Q: What does HSE06 hybrid DFT give for GaZn₂CuTe₄ in I4̄2m (-0.8% biaxial strain parallel to (100)) (remark: without LO-TO splitting)?
A: The ω_max(Γ) is 206 cm⁻¹.

Task: estimate the DFT (PBEsol) result for Ba2CuO2F2 in I4/mmm (+3.6% shear strain between [110] and [001]).
Answer: computed band-gap energy 0.00 eV

Task: estimate the DFT (PBEsol) result for NbIrRhPt in Pmmm.
Answer: ρ(300 K) 15.5 μΩ·cm

Task: estimate the AM05 result for Ge₁₃C in I4̄m2 (biaxially strained by +2% in the (001) plane, cell otherwise fixed).
Answer: DOS within ~0.4 eV of EF 0.096 states/eV per atom

Task: estimate the HISS+SOC result for Zn₃BeTe₄ in R3m ([11̄00], [0001] shear strain component = +6.75%).
Answer: computed band-gap energy 2.38 eV

Q: What does HSE06 hybrid DFT give for β-tin in I4₁/amd (-3.6% [100] uniaxial strain)?
A: The lowest optical-branch frequency at the BZ center (negative for an imaginary mode) is 47.02 cm⁻¹.

Task: estimate the HISS result for Sr4ZrPb3O12 in P-1 (-0.8% biaxial strain in the (010) plane).
Answer: computed band-gap energy 2.85 eV

Task: estimate the r2SCAN meta-GGA result for InZrTi in P6₃/mmc.
Answer: ΔEf -0.29 eV per atom

Task: estimate the OFR2 result for Cs₃Fr₃H₂F₄ in C2/m (remark: doubtful: it includes the strain energy of another functional's geometry).
Answer: ΔEf -1.80 eV per atom

Q: What does PET-OMat-S (machine-learned potential) give for YGe₂NbO₈ in I4̄m2?
A: The K0 is 172 GPa.

Q: What does r2SCAN meta-GGA give for Cu₂CaSiAs in I4mm (constrained to the CaPd₂SiAs lattice)?
A: The ρ(300 K) is 18.9 μΩ·cm.

Task: estimate the MACE-MPA-0 (machine-learned potential) result for Ti6Nb4CoPd in I4/mmm.
Answer: lowest optical-branch frequency at the BZ center (negative for an imaginary mode) 70.52 cm⁻¹

Q: What does r2SCAN meta-GGA give for magnesium pyrovanadate (Mg₂V₂O₇) in C2/m (-0.5% biaxial strain parallel to (100))?
A: The ε(0) is 42.0.
In the lab, unstrained Mg2V2O7 (P-1) shows a static permittivity of 10.5 (polycrystal, microwave dielectric measurement).

Q: What does DFT (PBEsol) give for MgCsAs in C2/m?
A: The effective mass of electrons is 0.13 mₑ.

Q: What does PET-OMAD-S (machine-learned potential) give for Sn₂CdSrO₆ in R3?
A: The polycrystalline transverse sound velocity is 2.614 km s⁻¹ and the elastic Debye temperature θD is 364.4 K.

Task: estimate the r2SCANh result for gadolinium orthogallate (GdGaO₃) in R3̄c.
Answer: computed band-gap energy 5.65 eV

Q: What does r2SCAN+rVV10 give for V₂Na₂Br₅Cl in Amm2 (remark: not the ground state)?
A: The ΔEf is -1.56 eV per atom.

Q: What does M08-HX give for AlGa₂P₃ in I4̄m2 (P = 1.5 GPa)?
A: The computed band-gap energy is 4.00 eV.

Task: estimate the r2SCAN meta-GGA result for ordered Mo₀.₇₅W₀.₂₅Se₃ in P1̄.
Answer: DOS within ~0.4 eV of EF 0.431 states/eV per atom

Task: estimate the BLYP result for Bi₄O₇ in P1̄ (-2% biaxial strain parallel to (001)).
Answer: computed direct gap Eg,dir 1.360 eV
Experiment gives unstrained Bi4O7 (P-1) a band gap of 1.82 eV (powder, UV-vis diffuse reflectance).

Q: What does DFT (PBEsol) give for zinc-blende indium antimonide?
A: The K0 is 43 GPa.
In the lab, it shows a bulk modulus of 47 GPa (zincblende).

Q: What does DFT (PBEsol) give for Pb₃BeS₄ in C2/m?
A: The ρ is 6.371 g cm⁻³, the average nearest-neighbor distance is 2.412 Å, the unit-cell parameter a is 15.06 Å, the lattice parameter b is 4.194 Å, the length of lattice vector c is 6.410 Å and the interaxial angle β in the conventional cell is 102.3 °.

Task: estimate the HSE06 hybrid DFT result for Al₃Ta₂ in P4/m.
Answer: DOS within ~0.2 eV of EF 0.344 states/eV per atom

Q: What does r2SCAN meta-GGA give for IrGa2 in Fm-3m?
A: The ΔEf is -0.43 eV per atom.